{"formula": "tetragonal UAu4 (121) surface", "sg": "I4/m", "xc": "RPBE", "RPBE adsorption energy of OH [eV]": -1.26}
{"formula": "triclinic Y7RhZr8N16", "sg": "P-1", "xc": "r²SCAN", "maximum local moment m_max [Bohr magnetons]": 1.48, "magnetic polarization J [T]": 0.00, "absolute spin polarisation at the Fermi level [%]": 0.00, "energy change from FM to the most stable non-FM ordering [meV per magnetic atom]": -5}
{"formula": "orthorhombic Ba2La2O5 (141) surface", "sg": "Pnma", "xc": "r²SCAN", "surface formation energy [J m-2]": 0.74}
{"formula": "orthorhombic CuIn3Se5", "sg": "Fdd2", "xc": "r²SCAN", "volumetric mass density [g/cc]": 5.43, "energy above the lowest-energy combination of other phases [meV per atom]": -1, "cohesive energy [eV atom⁻¹]": 3.28}
{"formula": "ErInO3", "sg": "P63cm", "xc": "the study of doping limits (r2SCAN, against HSE06's band edges)", "n-type doping limit below the conduction band minimum [eV]": -1.00, "p-type Fermi-level pinning energy above the valence-band maximum [eV]": 0.97}
{"formula": "orthorhombic CaIrO3 (010) surface", "sg": "Pnma", "xc": "PET-MAD, on structures that it relaxed and DFT didn't", "remark": "on the O side of (010), O next to Ir, H to O", "dissociative adsorption energy of H2O with fragments on neighboring sites, relaxed and evaluated with a machine-learned potential [eV]": -1.56}
{"formula": "tetragonal BaGd2PtO5", "sg": "P4/mbm", "xc": "r²SCAN", "total magnetic moment per atom [μB/atom]": 0.00}
{"formula": "CrB-type NbB", "sg": "Cmcm", "case": "dilute Ru solute", "xc": "r²SCAN", "solution energy of Ru [eV]": 0.76, "ruthenium solution energy E_sol at saturation [eV]": 1.01, "change in supercell volume due to one Ru atom [Å3]": -3.8, "E_bind(Ru–vac) [eV]": 0.96}
{"formula": "tetragonal HfTiN2", "sg": "P4/mmm", "xc": "r2SCAN+rVV10", "compression modulus [GPa]": 288}
{"formula": "orthorhombic HfTa2Si6 (100) surface", "sg": "C222", "xc": "r²SCAN", "WF [eV]": 4.11}
{"formula": "beta-Sr2CrO4", "sg": "Pna21", "xc": "r2SCAN+U", "cell volume per atom [A^3/atom]": 14.7, "lab value": "volume 14.80 Å³/atom (diffraction)"}
{"formula": "trigonal Ti9C2N4", "sg": "P-3c1", "case": "dilute V solute", "xc": "r²SCAN", "solution energy of V [eV]": 0.10, "vanadium solution energy E_sol at saturation [eV]": 0.14, "change in supercell volume due to one V atom [Å3]": -3.0}